InSbNAs (P3m1) (on the lattice of InGaNAs) was studied in r2SCAN, where its electronic density of states near the Fermi level (within about 0.2 eV) equals 0.271 states/eV per atom. Within LDA, hcp Cd (under 2 GPa) is found to have an electronic density of states near the Fermi level (within about 0.2 eV) of 0.251 states/eV per atom. VZrCSi (P4/mmm) (on the lattice of HfZrCSi) was studied in r2SCAN, where its electronic density of states near the Fermi level (within about 0.2 eV) equals 0.620 states/eV per atom, its average Fermi velocity equals 2.612 10⁵ m/s, its spin polarization around the Fermi energy equals 64.71 % and its maximum local spin moment equals 0.925 μ_B. antiperovskite InLa₃N was studied in PBEsol, where its electronic density of states near the Fermi level (within about 0.2 eV) equals 0.491 states/eV per atom. trigonal SnAg (P-3m1, No. 164) (lattice parameters set to AgAl values) was studied in PBEsol (remark: doubtful), where its electronic density of states near the Fermi level (within about 0.2 eV) equals 0.385 states/eV per atom and its average Fermi velocity equals 9.777 10⁵ m/s. hcp Li (-3% strain applied along the [0001] axis) was studied in revPBE+D3(BJ), where its electronic density of states near the Fermi level (within about 0.2 eV) equals 0.458 states/eV per atom, its average Fermi velocity equals 7.550 10⁵ m/s, its direction-averaged Drude plasma frequency equals 6.815 eV, its in-plane Drude plasma frequency equals 6.672 eV, its Drude plasma frequency for light polarized along c equals 7.094 eV and its directionally averaged resistivity–mean free path product equals 8.833 10⁻¹⁶ Ω m². Experiment gives unstrained Li (Im-3m) a plasma energy of 6.4 eV (by fitting optical data). Within PW91, hexagonal HfTaZr₂N₄ (P-6m2, No. 187) (lattice parameters set to Zr₂TaNbN₄ values) is found to have an electronic density of states near the Fermi level (within about 0.2 eV) of 0.371 states/eV per atom. C16 FeZr₂ was studied in PBEsol, where its electronic density of states near the Fermi level (within about 0.2 eV) equals 1.010 states/eV per atom, its VRH shear modulus G equals 31.87 GPa, its E_VRH equals 88.55 GPa, its single-crystal elastic constant C11 equals 185.7 GPa, its single-crystal elastic constant C12 equals 147.6 GPa and its single-crystal elastic constant C13 equals 82.61 GPa.